Mo, +2.25% [110]/[001] shear strain by DFT-PBEsol -> computed band gap 0.00 eV; vs measured: unstrained Mo (Im-3m): band gap 0 eV (a metal, no gap)
MgCu2-type Zn2Zr, -3% axial strain along [001] at fixed cross-section by DFT-PBE -> computed band gap 0.00 eV; vs measured: unstrained Zn2Zr (Fd-3m): band gap 0 eV (a metal, no gap)
2H-CSi in P63mc, No. 186, (10-10) plane strained biaxially by -2.25% by GW (G₀W₀@PBE) -> computed band gap 3.06 eV; vs measured: unstrained CSi (2H, P63mc): band gap 3.33 eV
stishovite (SiO2) in P42/mnm, +2% uniaxial strain along [110], other dimensions held by GW (G₀W₀@PBE) -> computed band gap 7.91 eV; vs measured: unstrained SiO2 (P42/mnm): optical gap 8.75 eV (single crystal, 290 K, optical absorption threshold)
half-Heusler FeSbV, at 4 GPa by DFT-HSE06 -> computed band gap 1.38 eV
Ga3Li in Pm-3m, No. 221 by DFT (LDA) -> computed band gap 0.00 eV
SZn in F-43m, No. 216, cell parameters taken from ZnSe by GW (G₀W₀@PBE) -> computed band gap 2.59 eV; vs measured: unstrained SZn (F-43m): band gap 3.7 eV (295 K, optical transmission)
AlSb, uniaxial strain ε = +0.75% along [111] by optB88-vdW -> computed band gap 1.18 eV; vs measured: unstrained AlSb (F-43m): band gap 1.58 eV (indirect)
B3N2P in I-4m2, +2% biaxial strain in the (100) plane by GFN1-xTB (tight binding) -> computed band gap 2.88 eV
KI in Fm-3m, at 4 GPa by GW (G₀W₀@PBE) (remark: doubtful: the k-points may have missed a band edge, or a crossing of bands) -> computed band gap 6.48 eV; vs measured: KI (rocksalt, Fm-3m) at ambient pressure: band gap 6.0 eV
rocksalt SeSr in Fm-3m, No. 225 by HSE06@PBE -> computed band gap 3.08 eV; vs measured: optical gap 3.73 eV (NaCl type, 300 K, absorption edge)
CdTe, (111) plane strained biaxially by +2.25% by GW (G₀W₀@PBE) -> computed band gap 1.24 eV; vs measured: unstrained CdTe (sphalerite, F-43m): band gap 1.5 eV (at Γ)
AsIn in P63mc, No. 186, cell parameters taken from InSb by WC -> computed band gap 0.00 eV; vs measured: unstrained AsIn (zinc blende, F-43m): band gap 0.36 eV
brucite-type CdH2O2 by GW (G₀W₀@PBE) -> computed band gap 3.49 eV; vs measured: CdH2O2 (P-3m1): band gap 4.45 eV (nanostructure, 40 nm, optical absorption)
LiPt7 in Fm-3m, No. 225 by DFT-PBE -> computed band gap 0.00 eV
Al2N3Sc in P3m1, No. 156, uniaxial strain ε = +1% along [0001] by PBE0 -> computed band gap 4.92 eV